Mg14ZrSn [P-6m2, no. 187] was studied in r2SCAN, where its atomic volume equals 22.4 Å³ per atom.
Nd4Os6O19 [I23, no. 197] was studied in r2SCAN, where its atomic volume equals 12.4 Å³ per atom. In the lab, it shows a volume of 12.39 Å³/atom (diffraction).